First-principles data

## PbSrZr2O6 (P4/mmm)
PBE results
atomic volume: 14.6 Å^3/atom

## K2NiF4-type Sr2HfO4, (100) in-plane biaxial strain of -0.8%
MACE-MPA-0 (machine-learned potential) results
energy relative to the unstrained structure: 1.782 meV per atom
mean in-plane normal stress in the tension-positive convention: -2.335 GPa

## WIrO4 (Pmmm), uniaxial [100] strain of +0.5%
PBE results
atomic volume: 11.3 Å^3/atom

## WMoNi6 (P-6m2)
PBE results
D(E) averaged from about 0.2 eV below to about 0.2 eV above EF: 0.923 states/eV per atom

## Cs2BaZrS4 (P-3m1)
RPBE results
D(E) averaged from about 0.2 eV below to about 0.2 eV above EF: 1.050 states/eV per atom

## NaBiZr2O6 (Amm2)
GW (G₀W₀@PBEsol) results
calculated energy gap: 4.66 eV

## Pb2BiTaO6 (R-3), under uniaxial strain of +2% in the [11-20] direction, other dimensions fixed
MACE-MPA-0 (machine-learned potential) results
energy relative to the unstrained structure: 2.689 meV per atom
uniaxial tensile stress (negative in compression): 2.677 GPa

## Lu3NTe3 (P-62m)
HSE06 results
calculated Eg^dir: 1.165 eV

## α-tungsten trioxide (P4/nmm)
PET-OMat-S (machine-learned potential) results
remark: doubtful
atomic volume: 14.3 Å^3/atom
experimental value: volume 13.83 Å³/atom (diffraction)

## Co5Pd3 (C2/m), uniaxial [010] strain of -4.5%
vdW-DF-cx results
D(E) averaged from about 0.2 eV below to about 0.2 eV above EF: 1.030 states/eV per atom
spin polarization near EF: -72.91 %
maximum site-projected spin moment: 1.819 μ_B

## HgZn3S4 (Pm), +1% biaxial strain in the (010) plane
PBEsol results
remark: without LO-TO splitting
maximum zone-center phonon frequency (no LO-TO splitting): 334 1/cm

## SbTe (P6_3/mmc), starting from the NiAs-type structure
PET-OMAD-S (machine-learned potential) results
formation energy from the elements: 0.07 eV atom⁻¹